First-principles data

compound & space group & system & observed & method & remark & result \\
\hline
rutile ferrous fluoride & P4$_{2}$/mnm, No. 136 & - & C11 126.5 GPa (1.5 K), C12 98.7 GPa (at 1.5 K), C13 88.81 GPa (298 K) & rVV10 & - & modulus of elasticity in shear (isotropic) 29.8 GPa; isotropic Young's modulus 81.7 GPa; Poisson coefficient ν in the isotropic approximation 0.368; elastic stiffness c11 115 GPa; elastic stiffness c12 95.3 GPa; elastic stiffness c13 87.9 GPa \\
GdAgGe & P-62m & - & - & BLYP & - & ΔE$_{f}$ -0.59 eV/atom \\
A15 trichromium silicide & - & - & a = 4.55 Å (Cr3Si type (A15)) & MS2 & - & unit-cell parameter a 4.476 Å \\
L12 FePd$_{3}$ & - & - & ordered moment 2.86 μB (Cu3Au type, for Fe), ordered moment 0.51 μB (Cu3Au type, for Pd, ordered state) & r2SCAN+rVV10 & - & local spin moment on Fe 3.56 Bohr magnetons; local spin moment on Pd 0.36 Bohr magnetons \\
wulfenite (lead(II) molybdate) & I4$_{1}$/a, No. 88 & - & volume 14.88 Å³/atom (diffraction) & DFT (PBE) & - & average volume per atom 15.6 Å3/atom \\
rhodium sesquisulfide & Pbcn, No. 60 & - & band gap 0.8 eV (orthorhombic, thermal gap) & DFT (PBE) & - & calculated E$_{g}$^dir 0.20 eV \\
potassium tetraborate & P$\bar{1}$, No. 2 & - & K2B4O7 (phase not stated): formation enthalpy -796.9 kcal/mol (polycrystal, 298 K, solution calorimetry) & r2SCAN+rVV10 & - & ΔE$_{f}$ -2.60 eV/atom \\
green phase BaDy$_{2}$CuO$_{5}$ & - & - & - & revPBE+D3 & 4f moments left out & local spin moment on Cu 0.55 Bohr magnetons \\
C15 YFe$_{2}$ & Fd$\bar{3}$m, No. 227 & - & a = 7.355 Å (MgCu2 type) & optB86b-vdW & - & unit-cell parameter a 7.182 Å \\
thallium tetrathiophosphate & Pnma, No. 62 & after r2SCAN+rVV10 structural relaxation & band gap 2.0 eV (from S K emission and absorption edges, error 0.2 eV, X-ray emission and absorption) & DD-r2SCANH with spin-orbit coupling & - & calculated energy gap 2.80 eV \\
Cu2ZnSiS4 & Pmn21 & on the r2SCAN structure & smallest direct gap 3.48 eV (wurtz-stannite, single crystal, E parallel to c, extrapolated to 0 K, piezoreflectance) & HISS & - & calculated E$_{g}$^dir 3.24 eV \\
Na2Ta4O11 & R-3c & on the r2SCAN structure & band gap 4.3 eV (powder) & DD-RSH-CAM with spin-orbit coupling & - & calculated energy gap 6.07 eV \\